Calculated properties

3C-carborundum by PET-MAD-S 1.6 (machine-learned potential) -> average volume per atom 10.3 Å³ per atom [observed: volume = 10.35 Å³/atom (diffraction)]
TiSnS<sub>4</sub> (space group P2/m), freestanding sheet, 2 layers thick by LDA (remark: doubtful) -> near-Fermi-level density of states (DOS, window half-width ≈ 0.2 eV) 0.171 states/eV per atom
Ti<sub>2</sub>NbN<sub>3</sub> (space group Immm), (001) surface, 13.6 Å slab by PBEsol -> near-Fermi-level density of states (DOS, window half-width ≈ 0.2 eV) 0.420 states/eV per atom
distrontium copper trioxide (space group Immm), (010) surface, 4.0 Å slab by MACE-MPA-0 (machine-learned potential) -> surface energy 0.89 J/m^2
chalcopyrite CdGeAs2 (space group I-42d), (110) surface, 8.4 Å film by r²SCAN+D3(BJ)-ATM -> surface energy 0.68 J/m^2
MnBi2Te4, Sn substituting for Bi in a sheet, 25% Sn by PBEsol+U (remark: doubtful) -> vacuum work function 4.81 eV
ordered Na<sub>0.5</sub>Li<sub>0.5</sub>NbBr<sub>6</sub> (space group Pc) by PBE (remark: doubtful) -> CBM effective mass 1.97 m0
Ba2ZrHfO6 (space group P4/mmm) by PBEsol -> calculated max. energy gap near E<sub>F</sub> 3.279 eV, calculated E<sub>LUMO</sub> − E<sub>HOMO</sub> 3.279 eV
ordered W<sub>0.5</sub>Mo<sub>0.5</sub>O<sub>2</sub> (space group P-6m2) by PBE+D3(BJ) -> B<sub>0</sub> 107 GPa
TiMoPt<sub>2</sub>Ni<sub>2</sub> (space group Cm), (010) surface, 8.2 Å slab by MACE-MPA-0 (machine-learned potential) -> surface energy 2.20 J/m^2
WMoTeSe3 (space group P1), Sb substituting for Se (site 3 of 6), 1 in 12 by SCAN -> calculated max. energy gap near E<sub>F</sub> 0.932 eV, calculated E<sub>LUMO</sub> − E<sub>HOMO</sub> 0.000 eV
Ca2PtZn (space group Amm2) by PET-OMat-S (machine-learned potential) -> average volume per atom 24.8 Å³ per atom
YTaSe5S (space group Pm) by LDA (remark: doubtful: it includes the strain energy of another functional's geometry) -> energy of mixing ΔE<sub>mix</sub> (reference states: YTaS<sub>6</sub> and YTaSe<sub>6</sub>, both in space group Pm) 22.80 meV/atom
ZrSnS<sub>2</sub>Se<sub>2</sub> (space group P2/m), freestanding sheet, 1 layer thick by PET-OMAD-S (machine-learned potential) (remark: doubtful: it includes the strain energy of another functional's geometry) -> formation enthalpy -0.88 eV atom⁻¹
Pd2Ga9Pb (space group P4/m), far pair by r²SCAN+rVV10 -> near-Fermi-level density of states (DOS, window half-width ≈ 0.4 eV) 0.270 states/eV per atom, pair binding energy (negative = bound) 0.240 eV
Mg<sub>7</sub>Ge<sub>7</sub>C<sub>2</sub>N<sub>12</sub> (space group P-1), near configuration by HSE06 (remark: doubtful) -> calculated max. energy gap near E<sub>F</sub> 1.828 eV
Janus SnSSe (space group P3m1), freestanding sheet, 1 layer thick by PBE+D3(BJ) (remark: doubtful) -> electron affinity 5.03 eV
PbSiGe2 (space group R3m), Sb substituting for Ge (next to 1 Pb and 3 Si), 1 in 14 by WC (remark: doubtful: it includes the strain energy of another functional's geometry) -> substitution energy 0.38 eV
L12 HfRh<sub>3</sub>, (111) surface, 9.1 Å slab by RPBE -> near-Fermi-level density of states (DOS, window half-width ≈ 0.2 eV) 1.021 states/eV per atom
GeSi3 (space group C2/m) by HSE06@PBE -> calculated E<sub>gap</sub> 1.10 eV
AgAl (space group P2/m), (100) surface, 3.7 Å slab by PBE+D3 -> near-Fermi-level density of states (DOS, window half-width ≈ 0.2 eV) 0.299 states/eV per atom
lithium bismuthate (space group R-3) by PBE -> average volume per atom 13.1 Å³ per atom
PdGa<sub>5</sub> (space group I4/mcm), Si-for-Ga substitution (2-fold site), 1 out of 20 by PBEsol -> substitution energy 0.53 eV
ordered Sb<sub>2</sub>Se<sub>1.5</sub>S<sub>1.5</sub> (space group P2/m), freestanding sheet, 2 layers thick by optB88-vdW -> cleavage energy 0.40 J/m^2
L11 PtCu (space group R-3m), (10-10) surface, 6.3 Å slab by MEAM (force field) -> surface energy 1.71 J/m^2
Mg2CdZnO4 (space group R3m), (11-20) surface, 4.7 Å film by PBE -> calculated lowest direct band-gap energy E<sub>dir</sub> 1.179 eV
AuGaTe2 (space group R3m), (11-20) surface, 9.1 Å film by PBEsol -> ionisation energy 5.12 eV
Sc<sub>5</sub>Ta<sub>5</sub>Ge<sub>6</sub> (space group Pm), neutral vacant Sc site (site 4 of 4), 32-atom supercell by PBE -> near-Fermi-level density of states (DOS, window half-width ≈ 0.4 eV) 0.615 states/eV per atom
ordered SnS<sub>1.75</sub>Se<sub>0.25</sub> (space group Pm), freestanding sheet, 1 layer thick by PBE+D3(BJ) (remark: doubtful) -> electron affinity 5.25 eV
HfZr2N3 (space group P-3m1), Nb substituting for Zr, 1 in 8 by PBEsol -> near-Fermi-level density of states (DOS, window half-width ≈ 0.4 eV) 0.334 states/eV per atom
ordered Ir<sub>2</sub>NiPdGe<sub>1.5</sub>Si<sub>2.5</sub> (space group Pm) by r²SCAN -> near-Fermi-level density of states (DOS, window half-width ≈ 0.4 eV) 0.284 states/eV per atom, energy of mixing ΔE<sub>mix</sub> (reference states: Ir<sub>4</sub>Ni<sub>4</sub>Ge<sub>3</sub>Si<sub>5</sub> and Ir<sub>4</sub>Pd<sub>4</sub>Ge<sub>3</sub>Si<sub>5</sub>, both in space group Pm) 10.36 meV/atom
WReO<sub>6</sub> (space group P4/mmm) by PBE -> near-Fermi-level density of states (DOS, window half-width ≈ 0.4 eV) 0.173 states/eV per atom